formula; symmetry; method; B0 [GPa]; measured
rhombohedral KAsF6; R-3; DFT-r2SCAN; 21; -
cubic Nb3Co2Si; Fd-3m; DFT-r2SCAN; 202; -
Mg2Al2Te2S3; P-3m1; r2SCAN+rVV10; 36; -
orthorhombic NiCuAl; Cmcm; DFT-r2SCAN; 170; -
orthorhombic CsCuO2; Cmcm; r2SCAN+U; 35; -
monoclinic AgAsO2; P2_1; DFT-r2SCAN; 50; -
YCo2Zn10; Fmmm; DFT-r2SCAN; 106; -
4H-SrMnO3; P63/mmc; r2SCAN+U; 140; bulk modulus 115.6 GPa (4-layer polytype, powder, synchrotron XRD in diamond anvil cell)
Li5Ni2CoMn2O10; P1; r2SCAN+U; 137; -
hexagonal CoOs3; P-6m2; DFT-r2SCAN; 348; -
tetragonal MgCdZn2Se4; I-4; DFT-r2SCAN; 57; -
FeUO4; Pbcn; DFT-r2SCAN; 180; -
monoclinic VB2O4; C2/c; r2SCAN+U; 203; -
triclinic Cu2ZnSiSe3S; P1; DFT-r2SCAN; 75; -
tetragonal Ti8RhCu3; P4/mmm; DFT-r2SCAN; 142; -
tetragonal ZnIn2SnSb4; I-42m; r2SCAN+rVV10; 48; -